First-principles data

At the r2SCAN+rVV10 level, NbPdTe5 (Pmma, no. 51) shows a mass density of 6.77 g/cm^3, an E_hull (compound itself excluded from the hull) of 20 meV atom⁻¹, a cohesive energy of 3.78 eV atom⁻¹ and a DOS(E_F) of 0.24 per eV per atom.
At the DFT (r2SCAN) level, the (10-11) surface of Ba3Si6O9N4 (P3) shows a surface energy σ of 1.24 J m-2.
At the DFT (r2SCAN) level, Ni2CuSb2 (P-6m2, no. 187) shows a mass density of 8.62 g/cm^3, an E_hull (compound itself excluded from the hull) of 299 meV atom⁻¹, a cohesive energy of 3.56 eV atom⁻¹ and a DOS(E_F) of 0.57 per eV per atom.
According to HSE06+D3, Li2CdSnS4 (C2/m, no. 12) has an enthalpy of formation of -0.94 eV atom⁻¹.
According to r2SCAN+rVV10, tetragonal TlInTe2 (I4/mcm) has an area-weighted mean surface energy from the Wulff construction of 0.37 J m-2, a dominant facet family's share of the equilibrium crystal shape (ECS) area of 38 %, a flatness of the Wulff construction of 1, an elongation of the equilibrium crystal shape of 1.86, a degree of sphericity of the equilibrium crystal habit of 0.92 and a formation energy of a 5 nm nanoparticle of -0.376 eV atom⁻¹.
At the DFT (r2SCAN) level, Cs4MgI6 (R-3c, no. 167) shows a K_0 of 10 GPa.
According to DFT (PBEsol), Nb5Tl2Te2 (P4/mmm, no. 123) has a net spin moment of 0.00 Bohr magnetons per atom.
As measured, CdTe (F-43m) has a volume of 34.01 Å³/atom (diffraction). At the r2SCAN+rVV10 level, cadmium(II) telluride (CdTe) (P6422, no. 181) shows a volume per atom of 30.8 Å³/atom.
According to DFT (r2SCAN), a (010)-oriented surface of Mn3Pt7Au2 (C2221, no. 20) has a surface energy σ of 1.61 J m-2.
According to DFT (r2SCAN), Th3PaC4 (Cm, no. 8) has a volume per atom of 19.6 Å³/atom.
According to DFT (r2SCAN), Ta4Nb3WSi16 (P222, no. 16) has a mass density of 7.82 g/cm^3, an E_hull (compound itself excluded from the hull) of 47 meV atom⁻¹ and a DOS(E_F) of 0.24 per eV per atom.
According to DFT (r2SCAN), FeGaAlSe4 (P3m1, no. 156) has an enthalpy of formation of -0.69 eV atom⁻¹.